Calculated properties

Calculations on mercury indium sulfide thiospinel (single point on the r2SCAN geometry) with G₀W₀@r²SCAN yield a computed lowest direct bandgap of 1.81 eV. When it is measured, the smallest direct gap is 1.75 eV (optical reflection).
With B3LYP, we obtain for SmScO₃ (samarium scandate) in Pnma (single point on the r2SCAN geometry) (remark: 4f levels left out) a computed band gap of 6.50 eV. As measured, SmScO3 (Pnma) has an optical gap of 5.55 eV (from extrapolating the direct absorption edge, at an unstated temperature, by spectroscopic ellipsometry, on a film).
With DFT (r2SCAN), we obtain for KEuSiS₄ in P2₁ a heat of formation of -1.49 eV/atom.
With MACE-MPA-0 (a learned potential that was trained on PBE), at its own relaxed structure and not DFT's, we obtain for wurtzite gallium(III) nitride a heat of formation of -0.48 eV/atom. Measurements on it find a formation enthalpy of -160 kJ/mol (298 K, thermochemical tables).
Calculations on YbP (ytterbium monophosphide) in Fm-3m with RPBE yield a C33 of 147 GPa, a C44 of 23.8 GPa and a C66 of 23.8 GPa. Experimentally, YbP (Fm-3m) has a C44 of 62 GPa (NaCl structure, single crystal, Brillouin scattering).
With r²SCAN with independent particles and G0W0's gap, at long wavelengths, we obtain for rock-salt cesium fluoride in Fm-3m (single point on the r2SCAN geometry) a RI of 1.47 and a Δn of 0.000. When CsF (Fm-3m) is measured, the refractive index is 1.472 (cubic, single crystal, at 1000 nm, 298 K).
With r²SCAN0, we obtain for akimotoite (magnesium metasilicate) a computed lowest direct bandgap of 9.86 eV. Experiment gives MgSiO3 (enstatite, Pbca) a band gap of 8.8 eV (300 K, normal-incidence specular reflectance).
Calculations on AgGaTe2 in I-42d with r²SCAN-L yield an average volume per atom of 31.1 Å³ per atom. Measurements on it find a volume of 29.51 Å³/atom (diffraction).
With DFT (r2SCAN), we obtain for C-type lanthanum(III) oxide an a-axis length of 11.379 Å. When it is measured, a = 11.38 Å (bixbyite type).
Calculations on B2 RuAl in Pm-3m with optB86b-vdW yield a bulk modulus B of 213 GPa. In the lab, RuAl (Pm-3m) shows a bulk modulus of 208 GPa (polycrystal, experimental column of Table 8).
Calculations on Sc₃CrO₆ in R-3 with BLYP (remark: the highest polar mode's) yield a long-wavelength transverse optical (TO) phonon frequency of 592 cm⁻¹.
With vdW-DF3-opt2, we obtain for C15 GdIr₂ a magnetic moment of 2.34 Bohr magnetons per atom. In experiments on it, the saturation moment per atom is 2.28 μB (cubic Laves).